DFT results

Q: What does PET-OMat-S (machine-learned potential) give for trigonal Ti₂Pb₃C₃Sn₂ [P3m1] (remark: without LO-TO splitting)?
A: The top optical phonon is 602 cm⁻¹.

Q: What does MACE-MPA-0 (machine-learned potential) give for orthorhombic ordered ZrNiGe₀.₅Si₀.₅ [Pmn2₁] (remark: without LO-TO splitting)?
A: The top optical phonon is 355 cm⁻¹.

Q: What does PET-OMat-S (machine-learned potential) give for tetragonal Ba₂FeTaO₆ [P4/mmm] (remark: without LO-TO splitting)?
A: The top optical phonon is 688 cm⁻¹.

Q: What does LDA give for rhombohedral SnSc₂Te₄ [R-3m] (remark: without LO-TO splitting)?
A: The top optical phonon is 245 cm⁻¹.

Task: estimate the PBE result for CsCl-type HfOs (+2% biaxial strain in the (111) plane, other dimensions held) (remark: without LO-TO splitting).
Answer: top optical phonon 141 cm⁻¹

Q: What does PET-MAD-S 1.6 (machine-learned potential) give for cubic LiPF₄ [P-43m] (remark: without LO-TO splitting)?
A: The top optical phonon is 512 cm⁻¹.

In experiments on CuGaO2 (rhombohedral delafossite, R-3m), the highest zone-centre phonon is 729 cm⁻¹ (Raman spectroscopy).
Q: What does MACE-MPA-0 (machine-learned potential) give for rhombohedral CuGaO₂ [R3m] (remark: without LO-TO splitting)?
A: The top optical phonon is 529 cm⁻¹.

Task: estimate the MACE-MPA-0 (machine-learned potential) result for cubic ordered Zn₀.₅Cd₀.₅Ga₂O₄ [F-43m] (remark: without LO-TO splitting).
Answer: top optical phonon 701 cm⁻¹

Q: What does PBEsol give for trigonal ordered Na₀.₇₅Li₀.₂₅S [P-3m1] (remark: without LO-TO splitting)?
A: The top optical phonon is 430 cm⁻¹.

Measurements on BiTeBr (ambient-pressure layered phase, BiTeI type, P3m1) find a highest zone-centre phonon of 152 cm⁻¹ (single crystal, 300 K, Raman spectroscopy).
Q: What does rVV10 give for BiTeBr [P63mc] (on the lattice of BiTeCl) (remark: without LO-TO splitting)?
A: The top optical phonon is 164 cm⁻¹.

Task: estimate the PBEsol result for rhombohedral Sb₃AsSe₃ [R3m] (remark: without LO-TO splitting).
Answer: top optical phonon 232 cm⁻¹

When ZnO (P63mc) at ambient pressure is measured, the highest zone-centre phonon is 551.7 cm⁻¹ (single crystal, 10 K, inelastic neutron scattering).
Q: What does LDA give for tetragonal ZnO [P4₂/mnm] (at 1.5 GPa) (remark: without LO-TO splitting)?
A: The top optical phonon is 626 cm⁻¹.

Task: estimate the PET-OMAD-S+D3(BJ) (machine-learned potential) result for monoclinic GeHf₅N₈ [Pm] (remark: without LO-TO splitting).
Answer: top optical phonon 886 cm⁻¹

Task: estimate the MACE-MPA-0 (machine-learned potential) result for cubic ordered Ba₀.₅Ca₀.₅Zr₀.₅Ti₀.₅O₃ [F-43m] (remark: without LO-TO splitting).
Answer: top optical phonon 793 cm⁻¹

Task: estimate the PET-MAD-S 1.6 (machine-learned potential) result for cubic TaGe [F-43m] (remark: without LO-TO splitting).
Answer: top optical phonon 236 cm⁻¹

Task: estimate the MACE-MPA-0 (machine-learned potential) result for Zr4CoAg [I422] (remark: without LO-TO splitting).
Answer: top optical phonon 208 cm⁻¹

Task: estimate the MACE-MPA-0 (machine-learned potential) result for HfMo [Cmmm] (remark: without LO-TO splitting).
Answer: top optical phonon 150 cm⁻¹

When unstrained As (A7, R-3m) is measured, the highest zone-centre phonon is 257 cm⁻¹ (A1g mode, approximate, Raman spectroscopy).
Task: estimate the PBE+D3(BJ) result for gray As [R-3m] (-2.4% uniaxial strain along [1-100]) (remark: without LO-TO splitting).
Answer: top optical phonon 242 cm⁻¹

Task: estimate the PET-OMat-S (machine-learned potential) result for monoclinic PdPtGeSi [Pm] (remark: without LO-TO splitting).
Answer: top optical phonon 363 cm⁻¹

Q: What does PET-OMat-S (machine-learned potential) give for Nb2ZrSiO8 [Pmm2] (remark: without LO-TO splitting)?
A: The top optical phonon is 669 cm⁻¹.

Task: estimate the PET-OMat-S (machine-learned potential) result for cubic MgLa₂S₄ [Fd-3m] (at 3 GPa) (remark: without LO-TO splitting).
Answer: top optical phonon 309 cm⁻¹

Q: What does PBEsol give for LuTaO4 [P-4m2] (remark: without LO-TO splitting)?
A: The top optical phonon is 660 cm⁻¹.

Q: What does PBE give for trigonal Ga₂AlPAs₂ [P3m1] (-1.2% uniaxial strain along [0001]) (remark: without LO-TO splitting)?
A: The top optical phonon is 423 cm⁻¹.

Task: estimate the SevenNet-0 (machine-learned potential) result for rhombohedral ScTi₂BiO₆ [R3] (remark: doubtful: it relaxed to a cell whose proportions differ from the given one's by over 8%; without LO-TO splitting).
Answer: top optical phonon 464 cm⁻¹